AlInTe3 [P61] | r2SCAN meta-GGA | ΔH_f: -0.5 eV/atom
BiBO3 [P21/c] | HSE06 hybrid DFT | volume: 13 A^3/atom [experiment: volume 13.07 Å³/atom (diffraction)]
LiBeAs [P4/nmm] | DD-RSH-CAM with spin-orbit coupling | calculated E_gap: 1.6 eV
Al2Ga3O12Sc3 [Ia-3d] | DFT (PBEsol) | static dielectric constant: 21
EuHfN4Zr2 [R3m] | PBEsol, Reuss's bound at 300 K | Reuss-averaged bulk modulus at 300 K (PBEsol): 214.9 GPa
Ba3GeN [Pnma] | r2SCAN meta-GGA | maximum on-site magnetic moment: 0.35 μ_B | volume magnetization μ_0M: 0.07 T | unsigned degree of spin polarisation at E_F: 85 % | energy of the lowest non-ferromagnetic order relative to the ferromagnetic state: 5.4 meV per magnetic atom
SrCd2SbAs [P21/m] | r²SCAN+rVV10 | ρ_calc: 6.09 g/cm^3 | energy above the convex hull of competing phases: 12 meV atom⁻¹ | atomization energy per atom: 2.79 eV/atom
Tl4GeO4 [I41/a] | r2SCAN meta-GGA | ρ_calc: 7.62 g/cm^3 | energy above the convex hull of competing phases: 17 meV atom⁻¹
Hf5SbTe4 [Amm2] | DFT-LDA | volume: 22 A^3/atom
CsYP2O7 (cesium yttrium pyrophosphate) [P21/c] | r2SCAN meta-GGA | ΔH_f: -2.9 eV/atom
AsPSrZn [P21/m] | r²SCAN+rVV10 | volume: 22 A^3/atom
ordered LiI0.4Br0.6 [Cmc21] | r²SCAN+D4 | static dielectric constant: 5
alpha-boron trioxide | DD-r²SCANH | calculated E_gap: 11.1 eV [experiment: band gap 9.0 eV (α, hexagonal)]
Pb2InTaO6 [R3], temperature: 300, bands: hse06, carriers: holes, doping: 19 | phonons at Γ and the response to a field (r²SCAN) | static dielectric constant used in AMSET: 70.0 | effective polar-optical-phonon (POP) energy: 48 meV
Br6Ca2Pb [P-31m] | r²SCAN+rVV10 | net magnetic moment μ: 0.0 Bohr magnetons per atom
Bi2Cl9Rb3 [P321] | r2SCAN meta-GGA | calculated E_gap: 3.6 eV
AsCs2PSi [C2/m] | r2SCAN meta-GGA | electronic dielectric permittivity ε_el (r2SCAN meta-GGA): 5.44
monoclinic potassium hexabromotellurate | r²SCAN+rVV10 | ρ_calc: 3.83 g/cm^3 | energy above the convex hull of competing phases: -52 meV atom⁻¹ | atomization energy per atom: 2.63 eV/atom
PbSeO3 (lead selenite) [R3m] | HSE06 hybrid DFT | calculated smallest direct gap: 3.43 eV [experiment: PbSeO3 (P21/m): band gap 3.17 eV]
Li2TiWO6 [Pc] | r2SCAN meta-GGA | volume: 10 A^3/atom
CuH3La [Pm-3m] | r2SCAN meta-GGA | ρ_calc: 6.52 g/cm^3 | energy above the convex hull of competing phases: 223 meV atom⁻¹ | atomization energy per atom: 3.29 eV/atom | D(E_F): 0.29 per eV per atom
Hg3K2Se4 [Pbcn], temperature: 300 | r²SCAN+rVV10 | maximum directional lattice thermal conductivity at 300 K from the Boltzmann transport equation with r2SCAN: 0.47 W/m·K | r2SCAN-BTE orientationally averaged lattice thermal conductivity at 300 K in the isotopically pure limit: 0.37 W/m·K | r2SCAN BTE 4ph share of heat-carrying phonon scattering at T = 300 K: 30 % | κ-weighted median phonon MFP (r2SCAN, BTE, 300 K): 6.6 nm
NaSrAu4 [Imm2] | anisotropic Eliashberg theory in PBEsol | T_c obtained by solving the anisotropic Eliashberg equations: 0.0 K
CaCd2N [P4/nmm] | DFT (PBE) | ΔH_f: -0.3 eV/atom